DFT results

## monoclinic Al2In (space group C2/m, #12)
r²SCAN results
volume: 19.7 Å³/atom

## orthorhombic Hg3ZnS2Te2 (space group Pmm2, #25), (001) biaxial strain, ε = -1.2%
PET-OMat-S+D3(BJ) (machine-learned potential) results
volume: 28.3 Å³/atom

## RbBaHgSb (space group F-43m)
PBEsol results
volume: 35.8 Å³/atom

## zinc-blende CdSe (space group F-43m, #216), uniaxial [110] strain of +1%
PBEsol results
volume: 28.3 Å³/atom
expt.: unstrained CdSe (P63mc): volume 28.05 Å³/atom (diffraction)

## tetragonal Nb2Mn (space group I4/mcm, #140)
r²SCAN+rVV10 results
volume: 16.2 Å³/atom

## rhombohedral NaNO3 (space group R32, #155)
r²SCAN results
volume: 12.5 Å³/atom
expt.: NaNO3 (R-3c): volume 12.50 Å³/atom (diffraction)

## monoclinic NbP2 (space group C2/m, #12), uniaxial [010] strain of +2.4%
PBEsol results
volume: 15.9 Å³/atom

## trigonal LiLuTe2 (space group P-3m1, #164)
AM05 results
volume: 26.9 Å³/atom

## Ba2LuTaO6 (space group Fm-3m)
BEEF-vdW results
volume: 15.2 Å³/atom

## triclinic Hf2Zr4Ga3O3 (space group P1, #1)
HISS results
volume: 15.6 Å³/atom

## hexagonal YZnAs (space group P-6m2, #187)
PET-OMat-S (machine-learned potential) results
volume: 20.3 Å³/atom

## orthorhombic Sc4As3S (space group Cmmm, #65), (001) biaxial strain, ε = +2%
PBEsol results
volume: 19.7 Å³/atom